Simulation summary

Task: estimate the DFT-PBEsol result for Al2 La2 Pd1 [C2/m].
Answer: mean atomic volume 23.2 Å³/atom

Q: What does PET-OMat-S (machine-learned potential) give for half-Heusler HoAuPb?
A: The mean atomic volume is 26.4 Å³/atom.
Measurements on HoAuPb (F-43m) find a volume of 25.27 Å³/atom (diffraction).

Q: What does DFT-HSE06 give for Al1 As4 S16 Sc3 [I-4]?
A: The mean atomic volume is 26.8 Å³/atom.

Task: estimate the MEAM (force field) result for Pt3Ni [I4/mmm].
Answer: mean atomic volume 14.1 Å³/atom

Task: estimate the TM result for Co4 Ga3 Hf1 [P4/mmm].
Answer: mean atomic volume 12.3 Å³/atom

Q: What does PET-OMat-S (machine-learned potential) give for LiAg3Cd2Ge2Se6Te2 [P1]?
A: The mean atomic volume is 28.2 Å³/atom.

Q: What does DFT-r2SCAN give for C4 Cu4 N4 S2 Se1 Te1 [Cm]?
A: The mean atomic volume is 19.1 Å³/atom.

Task: estimate the DFT-PBEsol result for corundum-type In2O3 [R-3c].
Answer: mean atomic volume 12.8 Å³/atom
Measurements on In2O3 (R-3c) find a volume of 12.61 Å³/atom (diffraction).